SnMo2S5Se [Cm], -2% (001) biaxial strain by r²SCAN+rVV10 => lattice constant a 13.49 Å, lattice constant b 3.275 Å, lattice constant c 8.810 Å, density 5.010 g/cm³, mean distance to the nearest neighbour 2.453 Å, shortest distance from Mo to its first shell of neighbours 2.368 Å
ordered Sc0.5Al0.5N [P4/nmm] by PET-OMat-S (machine-learned potential) => volume 10.2 Å³ per atom
Nb3Te [Pm-3n] by GGA-PBEsol => bulk modulus 186 GPa
Ti3ReAu2 [P4/mmm] by HISS => volume 16.4 Å³ per atom
AsSeBr [P21/m] by PET-MAD-S 1.6+D3(BJ) (machine-learned potential) => lowest optical phonon at the zone centre (negative if imaginary) 48.39 cm⁻¹
V3Ni2 [I4/mmm] by HSE => energy of formation -0.11 eV per atom
Ta2Rh3Au [Pm] by GGA-PBEsol => volume 15.3 Å³ per atom
ordered Sc0.5In0.5N [P4/nmm], +1.5% (001) biaxial strain by r²SCAN => lattice constant a 3.294 Å, lattice constant c 9.071 Å, density 6.335 g/cm³, mean distance to the nearest neighbour 2.236 Å, shortest distance from N to its first shell of neighbours 2.185 Å, longest distance from N to its first shell of neighbours 2.330 Å
MoNbAl2 [P4/mmm] by GGA-PBEsol (remark: without LO-TO splitting) => top optical phonon 346 cm⁻¹
YZrZn4 [F-43m] by r²SCAN => energy of formation -0.31 eV per atom
NiTe (nickel(II) telluride) [R3m] by optB88-vdW => computed band gap 0.00 eV
ZnGa3Y4 [Imm2] by PET-OMAD-S (machine-learned potential) => volume 22.7 Å³ per atom
ZnTl2SnP4 [I-42m] by HISS => volume 24.4 Å³ per atom
AgSeF6 [Fm-3m] by LDA => volume 17.1 Å³ per atom
Mg2Hg4Se5S [Cm], +1.5% equibiaxial strain in (100), other strain components zero by ωB97X => computed band gap 5.20 eV
CaLaPdGa [F-43m] by LDA => energy of formation -0.59 eV per atom
Cd2Zn2SeS3 [C2] by r²SCAN => lowest optical phonon at the zone centre (negative if imaginary) 60.91 cm⁻¹, mean electronic relative permittivity 5.746, long-wavelength refractive index (mean over directions) 2.397
HfS (hafnium monosulfide) [I41md] by r²SCAN+SOC => volume 17.1 Å³ per atom
GaB [R3m] by MS-PBEl => density of states within about 0.2 eV of the Fermi level 0.231 states/eV per atom, mean Fermi velocity 11.71 10⁵ m/s
BaNi2Cd [R-3m] by MACE-MPA-0 (machine-learned potential) => energy of formation -0.03 eV per atom
Sr2Mg2Pt2Si3Ge [C2] by HSE => volume 19.6 Å³ per atom
Co3Ga2B2 [Cmmm] by GGA-PBEsol => density of states within about 0.2 eV of the Fermi level 0.651 states/eV per atom, shear modulus (Hill average) 67.23 GPa, Young's modulus (Hill average) 181.6 GPa, Poisson's ratio (Hill average) 0.351, longitudinal speed of sound in a polycrystal 5.937 km/s, transverse speed of sound in a polycrystal 2.847 km/s
fluorite-type tin dioxide by PBEsol+D3(BJ) => volume 10.7 Å³ per atom [measured: SnO2 (P42/mnm): volume = 11.91 Å³/atom (diffraction)]
ZrNbFe2 [P4/mmm] by r²SCAN (remark: doubtful) => net moment 0.37 μB per atom